Calculated properties

formula	space group	case	functional	result	experimental value
Cu5SbZr	P4/mmm	-	AM05	formation energy 0.2 eV/atom	-
AgSn	Cmcm	-	r2SCAN	lattice constant a 3.697 Å; lattice constant b 10.64 Å; lattice constant c 4.503 Å; density 8.499 g/cm³; mean distance to the nearest neighbour 2.882 Å	-
ZnH4O2BrCl	Cm	-	PBEsol	formation energy -1.1 eV/atom	-
Mn2CdGe	I4mm	-	PET-OMat-S (machine-learned potential)	volume 16 Å³/atom	-
GeMg6O8	Fm-3m	-	PBEsol	hole mass (harmonic mean over directions) 1.135 m_e; shear modulus (Hill average) 104.8 GPa; Young's modulus (Hill average) 252.4 GPa; elastic constant C11 256.8 GPa; elastic constant C12 85.08 GPa; elastic constant C44 119.7 GPa	-
Br2CaZn	R-3m	-	PBEsol	mean electron effective mass 0.33 m_e	-
Hf2RuTi2	R-3m	-	MACE-MPA-0 (machine-learned potential)	volume 18 Å³/atom	-
C2CuGaZr4	P-6m2	-	SevenNet-0 (machine-learned potential)	shear modulus (Hill average) 44.17 GPa; Young's modulus (Hill average) 118.6 GPa; elastic constant C11 182.5 GPa; elastic constant C12 90.61 GPa; elastic constant C13 100.5 GPa; elastic constant C33 179.7 GPa	-
AsBiOSr4	I4mm	in the unit cell of Sr4PBiO	r2SCAN	lowest optical phonon at the zone centre (negative if imaginary) 63.09 cm⁻¹; mean electronic relative permittivity 7.349; long-wavelength refractive index (mean over directions) 2.711	-
Co2N	Pnnm	+1.8% shear strain between [010] and [100]	HLE17	density of states within about 0.2 eV of the Fermi level 0.786 states/eV per atom	-
K2BiIO6	Fm-3m	-	PBEsol	bulk modulus 115 GPa	-
Te	P3121	-	HSE06	computed band gap 1.0 eV	band gap 0.32 eV (trigonal, quoted from earlier literature)